crystal, space group, case, method, remark, result, observed
In3GaSe2S2, Cm, at 1.5 GPa, HSE06+D3(BJ), -, "calculated direct gap Eg,dir 1.918 eV", -
SrSiO3, Pm-3m, -, HSE06+BSE, -, index of refraction n at a wavelength of 589 nm accounting for electron-hole attraction 1.951, "SrSiO3 (monoclinic): refractive index = 1.599 (at 589 nm, smaller of two listed indices)"
Sc₂In₂AlN₅, R3̄m, external pressure of 1.5 GPa, PET-OMat-S+D3(BJ) (machine-learned potential), -, mean atomic volume 11.1 Å³ per atom, -
Sc4Zr2Cr2ON, I4/mmm, -, DFT (PBEsol), without LO-TO splitting, maximum zone-center phonon frequency (no LO-TO splitting) 553 cm⁻¹, -
NbCr₂C₂, R3̄m, -, hybrid DFT (HSE06), -, lowest zone-center optical phonon frequency (negative if imaginary) 120.9 cm⁻¹, -
In3Al2PAs4, R3m, -, hybrid DFT (HSE06), -, mean atomic volume 25.6 Å³ per atom, -
Cu10InSn, C2/m, -, DFT (r2SCAN), -, lowest zone-center optical phonon frequency (negative if imaginary) 45.14 cm⁻¹, -
AlRhF₆, R3̄, -, r²SCAN+D3(BJ)-ATM, -, frequency of the highest optical mode at Γ in the computed cell 659.6 cm⁻¹; mixing energy relative to RhF₃ and AlF₃ in the R3̄c structure 39.22 meV per atom, -
ZrTeS₄, P2/m, -, r²SCAN+D3(BJ), without LO-TO splitting, maximum zone-center phonon frequency (no LO-TO splitting) 319 cm⁻¹, -
cubic cesium cadmium chloride, Pm3̄m, -, SCAN, -, mean atomic volume 28.8 Å³ per atom, volume = 28.12 Å³/atom (diffraction)
silver dicyanamide (AgC₂N₃), Pnma, uniaxially strained by -1% along [001], DFT (r2SCAN), -, "lowest zone-center optical phonon frequency (negative if imaginary) -41.19 cm⁻¹; relative permittivity εr (electronic contribution, averaged over directions) 3.435; mean long-wavelength refractive index 1.853", -
SrLaNi₂N₂, P4̄m2, -, DFT (r2SCAN), -, ρ 6.200 g cm⁻³; average distance from each atom to its closest neighbor 2.089 angstrom; lattice parameter along the a axis 3.655 angstrom; c-axis lattice parameter 7.459 angstrom; average of the 2 shortest interatomic distances from the Ni site 1.827 angstrom, -